Calculated properties

chalcopyrite silver indium sulfide, uniaxial strain ∥ [100]: +1% | HISS (remark: without LO-TO splitting) | maximum zone-center phonon frequency (no LO-TO splitting): 348 1/cm
BaZnO2 (space group P3121) | DFT-PBEsol (remark: without LO-TO splitting) | maximum zone-center phonon frequency (no LO-TO splitting): 616 1/cm
boron nitride (space group P-6m2), +1.5% [0001] uniaxial strain, lateral dimensions fixed | vdW-DF-cx | computed direct band gap: 4.234 eV [lab value: BN (hexagonal (layered), P63/mmc): smallest direct gap = 6.42 eV (film, 300 K, photocurrent excitation spectroscopy)]
Pb4S2SeTe (space group I-42m) | M06-SX | electron effective mass: 0.36 m0
HfVTi2N4 (space group Pmm2) | DFT-PBEsol | volume: 10 Å^3/atom
ordered PbS0.8Se0.2 (space group I4/mmm) | BEEF-vdW | hole eff. mass (directional harmonic avg.): 0.181 m0
RbLiCd3O4 (space group Cm), +1% [010] uniaxial strain, lateral dimensions fixed | MACE-MPA-0 (machine-learned potential) | strain-induced change in total energy: 0.490 meV atom⁻¹ | applied uniaxial stress (σ > 0 for tension): 0.962 GPa
TiRhZn (space group P-3m1) | DFT (r2SCAN) | resistivity ρ at 300 K: 42 uOhm cm
Mg3Cd2Se5 (space group I-4m2) | hybrid DFT (HSE06) | volume: 27 Å^3/atom
Fe7Al2 (space group P-3m1), under biaxial strain of +1.2% in the (0001) plane | optB88-vdW | electronic DOS in a window of about ±0.2 eV centered on the Fermi energy: 0.817 states/eV per atom | spin polarisation near the Fermi level: -22.78 % | largest single-site spin moment (m_max): 2.371 μB
ordered Mg2PtIn0.5Al0.5 (space group P-6m2) | DFT-PBEsol | compression modulus: 92 GPa
ordered Ga0.8Al0.2P (space group I-4m2) | GFN1-xTB (tight binding) | compression modulus: 69 GPa
ordered PtS0.5Se1.5 (space group Cm) | r2SCAN+D3(BJ) | minimum first-shell distance around Pt: 2.405 Å | first-shell Pt bond distance (max.): 2.524 Å
InTe (space group Fm-3m), +3% shear strain between [001] and [110] | WC | electronic DOS in a window of about ±0.2 eV centered on the Fermi energy: 0.487 states/eV per atom | average v_F: 9.585 10⁵ m/s
Pd2Si3 (space group P63/mmc) | DFT-PBEsol | volume: 16 Å^3/atom
MgZnS2 (space group I-42d), +2% uniaxial strain along [110] | HISS | computed direct band gap: 4.421 eV | strain-induced change in total energy: 1.893 meV atom⁻¹ | applied uniaxial stress (σ > 0 for tension): 1.437 GPa
Cu2SiO3 (space group Cmc21), under biaxial strain of +0.8% in the (100) plane | CAM-B3LYP | computed direct band gap: 5.982 eV
TaAl (space group P21/m) | DFT-PBEsol | volume: 16 Å^3/atom
TiMoS4 (space group R3m) | DFT (LDA) | electronic DOS in a window of about ±0.2 eV centered on the Fermi energy: 0.297 states/eV per atom
YScIn2N4 (space group P2/m) | r2SCAN0 | computed bandgap: 3.8 eV
LiMoOsIn (space group F-43m) | WC | electronic DOS in a window of about ±0.2 eV centered on the Fermi energy: 0.142 states/eV per atom
Rh3CuIn4 (space group P4/mmm) | MACE-MPA-0 (machine-learned potential) | formation energy per atom: -0.3 eV atom⁻¹
ordered CaHg0.5Zn0.5S2 (space group R3m) | DFT (r2SCAN) | average high-frequency dielectric constant: 4.968 | polarization-averaged long-wavelength refractive index: 2.229
BaAlCuAs2 (space group I-4m2) | DFT-PBEsol | compression modulus: 63 GPa